First-principles data

## Pd2Be (I4/mmm)
r2SCAN results
heat of formation: -0.50 eV atom⁻¹

## CsSc16Te20 (P2/m)
r2SCAN+rVV10 results
heat of formation: -1.43 eV atom⁻¹

## (H3O)2SnCl6·8H2O (P21/c)
r2SCAN+rVV10 results
heat of formation: -1.09 eV atom⁻¹

## FeAlCrO4 (P4122), (110) surface
RPBE results
energy of oxygen adsorption with the revised Perdew–Burke–Ernzerhof (RPBE) functional: 0.51 eV
E_ads of CO (RPBE): -1.27 eV
RPBE adsorption energy of O relative to that of CO: 1.78 eV

## β-Zn3(PO4)2 (P21/c)
HSEsol results
V/N: 11.1 Å3/atom
experiment: Zn3(PO4)2 (C2/c): volume = 12.80 Å³/atom (diffraction)

## (201) GdDy3Ni4 surface (Pm)
r2SCAN results
surface formation energy: 1.25 J m⁻²

## (11-21) Pd7Bi8 surface (P-3m1)
r2SCAN+rVV10 results
surface formation energy: 0.94 J m⁻²

## FePt2Cu (P4/mmm)
r2SCAN results
D_calc: 15.46 g/cm^3
E_compound − E_competing phases: 21 meV atom⁻¹
crystal binding energy relative to isolated atoms: 5.29 eV atom⁻¹
D(E_F): 0.29 per eV per atom
experiment: density = 15.21 g/cm³ (tulameenite, calculated from X-ray cell)

## (111) Ru4ZnAl2Sn surface (P4/mmm)
r2SCAN+rVV10 results
surface formation energy: 2.41 J m⁻²

## (10-10) Ni9RuCu2 surface (P-3m1)
r2SCAN results
WF: 4.63 eV

## Y4C7 (P21/c)
the study of doping limits (r2SCAN, against HSE06's band edges) results
n-type doping limit below the conduction band minimum: -0.53 eV
E_pin(p-type) − E_VBM: 0.48 eV

## (051) TiTa2Co2CuInSn2 surface (Imm2), non-spin-polarized
r2SCAN results
remark: may be polar
surface formation energy: 2.11 J m⁻²